SevenNet-l3i5 (machine-learned potential) predicts that hexagonal Cu₂GaBi (space group P-6m2) has a ΔH_f of 0.08 eV/atom.

rSCAN predicts that hexagonal Pt₆Si₂Ge (space group P-6) (remark: doubtful: it includes the strain energy of another functional's geometry) has a ΔH_f of -0.55 eV/atom.

SevenNet-0 (machine-learned potential) predicts that trigonal La₂YAl₃O₉ (space group P-3m1) has a ΔH_f of -3.30 eV/atom.

GGA-PBEsol predicts that rhombohedral zinc zirconate (space group R3c) has a ΔH_f of -2.62 eV/atom.

GGA-PBE gives BaSrCd2As4O14 (space group P1) (remark: doubtful: it includes the strain energy of another functional's geometry) a ΔH_f of -1.61 eV/atom.

PBEsol+D3(BJ) gives orthorhombic Na₂ZnS₂ (space group Ibam) (remark: doubtful: it includes the strain energy of another functional's geometry) a ΔH_f of -1.08 eV/atom.

DFT-LDA gives monoclinic Ge₃Si₃N₈ (space group C2) (remark: doubtful: it includes the strain energy of another functional's geometry) a ΔH_f of -0.89 eV/atom.

WC gives cubic BaCa (space group Pm-3m) a ΔH_f of 0.02 eV/atom.

LAK predicts that ScAlO3 (space group R3c) (remark: doubtful: it includes the strain energy of another functional's geometry) has a ΔH_f of -3.56 eV/atom.

DFT-LDA predicts that Na2SrV4O12 (space group P4/nbm) (remark: doubtful: it includes the strain energy of another functional's geometry) has a ΔH_f of -2.71 eV/atom.

Experiment gives FeSb2 (Pnnm) a formation enthalpy of -15.1 kJ/mol (298 K). PET-OMat-S (machine-learned potential) predicts that orthorhombic iron diantimonide (space group Pnnm) has a ΔH_f of -0.03 eV/atom.

SevenNet-0+D3(BJ) (machine-learned potential) gives rhombohedral InAlO₃ (space group R3c) a ΔH_f of -2.35 eV/atom.

PBE+D3 predicts that monoclinic Zn₆TeS₂Se₃ (space group C2) has a ΔH_f of -0.74 eV/atom.

SevenNet-0 (machine-learned potential) predicts that tetragonal Ba₂CaPbNb₄O₁₂ (space group I4/mmm) has a ΔH_f of -2.57 eV/atom.

r²SCAN gives monoclinic Ge₅Sn₂C₅ (space group Pm) a ΔH_f of 0.70 eV/atom.

rev-vdW-DF2 predicts that a two-dimensional structure of monoclinic Hf₂ZrSSe₅ (space group Cm) (1 layer) has a ΔH_f of -1.35 eV/atom.

PET-OMAD-S (machine-learned potential) predicts that LiBC (space group P63/mmc) has a ΔH_f of -0.39 eV/atom.

PET-OMat-S (machine-learned potential) predicts that monoclinic Sc₂In₂AlN₅ (space group C2/m) has a ΔH_f of -0.84 eV/atom.

GGA-PBE gives rhombohedral Si₂CGe (space group R3m) (remark: doubtful: it includes the strain energy of another functional's geometry) a ΔH_f of 0.39 eV/atom.

SevenNet-l3i5 (machine-learned potential) predicts that HfTi2N3 (space group Immm) has a ΔH_f of -1.76 eV/atom.

As measured, CrSi2 (P6222) has a formation enthalpy of -0.334 eV/atom (298 K). GGA-PBE predicts that C40 chromium disilicide (remark: doubtful: it includes the strain energy of another functional's geometry) has a ΔH_f of -0.35 eV/atom.

PBE+D3(BJ) gives a sheet of gamma-InSe (space group R3m) (1 layer) a ΔH_f of -0.41 eV/atom.

GGA-PBE gives monoclinic Ru₂GeSi (space group P2₁) a ΔH_f of -0.43 eV/atom.

GGA-PBEsol gives cubic Sc₂ZnAl (space group Fm-3m) a ΔH_f of -0.43 eV/atom.

When PbSeO3 (P21/m) is measured, the formation enthalpy is -537.6 kJ/mol, or -1.114 eV/atom (monoclinic, 298 K). r²SCAN predicts that monoclinic lead selenite (space group P2₁/m) (remark: doubtful: it includes the strain energy of another functional's geometry) has a ΔH_f of -1.17 eV/atom.

GGA-PBE gives a two-dimensional structure of monoclinic Hf₂TiSnS₈ (space group Pm) (1 layer) (remark: doubtful: it includes the strain energy of another functional's geometry) a ΔH_f of -1.20 eV/atom.

In experiments on CoPt (P4/mmm), the formation enthalpy is -25 kJ/mol, or -0.13 eV/atom (thermochemical compilation). MACE-MPA-0 (machine-learned potential) predicts that Bh CoPt has a ΔH_f of -0.04 eV/atom.

PET-MAD-S 1.6+D3(BJ) (machine-learned potential) gives monoclinic TiBr₂Cl₂ (space group P2) a ΔH_f of -1.72 eV/atom.

GGA-PBE gives LuInGaAlO6 (space group Cm) a ΔH_f of -2.42 eV/atom.

GGA-PBEsol predicts that triclinic SiGe₃S₄Se₄ (space group P1) (remark: doubtful: it includes the strain energy of another functional's geometry) has a ΔH_f of -0.33 eV/atom.

GGA-PBEsol predicts that monoclinic CaMg₅Te₆ (space group Cm) has a ΔH_f of -0.90 eV/atom.

GGA-PBEsol gives trigonal Be₂GaTi₃ (space group P-3m1) a ΔH_f of -0.22 eV/atom.